Cs2AuCdO in P21/m; SevenNet-0 (machine-learned potential) (remark: doubtful: it relaxed to a cell whose proportions differ from the given one's by over 8%); B_0 17 GPa
Nb5CrW4 in Cm; r2SCAN; mean nearest-neighbour (NN) distance of chromium for a coordination number of 8 2.742 Å; mean nearest-neighbour (NN) distance of niobium for a coordination number of 8 2.788 Å
RuRb₂I₆ in Fm3̄m, (111)-oriented surface, 12.7 Å film; r2SCAN; work function φ 5.46 eV
FeV2O4 in Fd-3m, Ti substituting for V, 1 in 8; PBEsol; substitution energy -1.75 eV
Fe₈N in I4/mmm; OFR2; density of states N(E) averaged over approximately E_F ± 0.4 eV 0.634 states/eV per atom; spin polarization ratio near the Fermi energy -8.17 %; maximum site-projected spin moment 2.808 μ_B; vs observed: ordered moment 2.8 μB (α'', powder, for Fe, 298 K, average over Fe sites, approximate, neutron diffraction)
CuSiO3 in Pmma, Cd substituting for Cu, 1 in 8; r2SCAN+rVV10 (remark: not the ground state; doubtful); calculated largest gap near E_F 1.462 eV; vs observed: undoped CuSiO3 (dehydrated dioptase, R-3): band gap 3.52 eV (powder, 300 K, UV-VIS reflectance)
PuCoC2 in Amm2, (010) surface, 6.7 Å film; rVV10 (remark: doubtful); density of states N(E) averaged over approximately E_F ± 0.2 eV 1.466 states/eV per atom; spin polarization ratio near the Fermi energy 89.68 %; maximum site-projected spin moment 4.787 μ_B
CsRbBrI in P4/mmm; PBEsol; unit-cell edge length a 5.204 Å; lattice constant c 7.215 Å
InNa₅O₄ in Pmmn, (100)-oriented surface, 11.0 Å film; HSE06; E_vac − E_VBM 4.76 eV
uranium difluoride dioxide in R3̄m; rVV10; calculated E_gap 2.23 eV
Ta2WMoS8 in P3m1, Cl substituting for S (site 6 of 8), 1 in 32; optB88-vdW (remark: doubtful: the cells may differ in a second way, such as a distortion that only some of them made, so their differences needn't come from the stated change); density of states N(E) averaged over approximately E_F ± 0.4 eV 0.372 states/eV per atom
Al₂In₂BAs₅ in R3m, neutral indium monovacancy (V_In) (site 1 of 2), 40-atom cell; r2SCAN (remark: doubtful: the moment doesn't fit the electron count, so bands are partly filled on this k-mesh); M_tot per cell 0.640 μ_B; maximum site-projected spin moment 0.093 μ_B
NbCs₂OCl₅ in I4mm, substitutional selenium impurity at the chlorine site (Se_Cl) (site 1 of 2), 1 in 20; LDA (remark: doubtful: it includes the strain energy of another functional's geometry); substitution energy 3.67 eV
MnCa₂Br₆, substitutional selenium impurity at the bromine site (Se_Br) (next to 2 Ca and 1 Mn) in a sheet, 1 in 18; r2SCAN (remark: doubtful); E_vac − E_VBM 6.73 eV
Al₃Ag₄ in R3̄m, (112̄0)-oriented surface, 4.3 Å film; PBEsol; surface energy σ 1.16 J/m2
SnGaMg₄, (101)-oriented film, about 11 Å thick ({111} on the underlying cubic axes), with Li for the outermost Mg; HSE06 (remark: doubtful); density of states N(E) averaged over approximately E_F ± 0.2 eV 0.419 states/eV per atom